DFT results

La₂ZnVO₆ (P4/mmm)
functional: PBEsol
volume: 11.7 Å3/atom

BaScCoF7 (C2/c)
functional: PBE+U
volume: 14.6 Å3/atom

HfN (Fm3̄m), under 9 GPa
functional: AM05
volume: 11.1 Å3/atom
experimental value: HfN (Fm-3m) at ambient pressure: volume 11.53 Å³/atom (diffraction)

WPb₂ (P6₂22)
functional: PET-OMat-S (machine-learned potential)
volume: 22.6 Å3/atom

TiCuSb (P63/mmc)
functional: SevenNet-l3i5 (machine-learned potential)
volume: 16.9 Å3/atom

ScCu₂ (I4/mmm)
functional: PET-OMAD-S (machine-learned potential)
volume: 14.5 Å3/atom

NbN (I4₁md)
functional: r²SCAN
volume: 10.9 Å3/atom
experimental value: NbN (Fm-3m): volume 10.50 Å³/atom (diffraction)

Ba₂ZrTiO₆ (P4/mmm), under 4 GPa
functional: rigid-ion Morse (force field)
volume: 13.5 Å3/atom

HfTa₅C₆ (P3̄m1)
functional: PBEsol
volume: 11.1 Å3/atom

ZnTe (Cmcm)
functional: PBEsol
volume: 22.9 Å3/atom
experimental value: ZnTe (F-43m): volume 28.22 Å³/atom (diffraction)

NbP (Fm3̄m)
functional: PBEsol
volume: 16.0 Å3/atom

wurtzite GaAs (P6₃mc), (0001)-plane biaxial strain: -0.75%
functional: PBEsol
volume: 22.7 Å3/atom
experimental value: unstrained GaAs (F-43m): volume 22.59 Å³/atom (diffraction)

Co₆Pd (C2/m), (100)-plane biaxial strain: -1%
functional: PBEsol
volume: 11.0 Å3/atom

ordered GaAs₀.₆Sb₀.₄ (R3m), (0001)-plane biaxial strain: -1%
functional: PBE
volume: 25.8 Å3/atom

GeGa₂Se₂Te₂ (R3̄m)
functional: rVV10
volume: 25.7 Å3/atom

Sc₅In₂GaN₈ (Cm), [100] axis strained uniaxially by +1.5%
functional: PBEsol
volume: 11.5 Å3/atom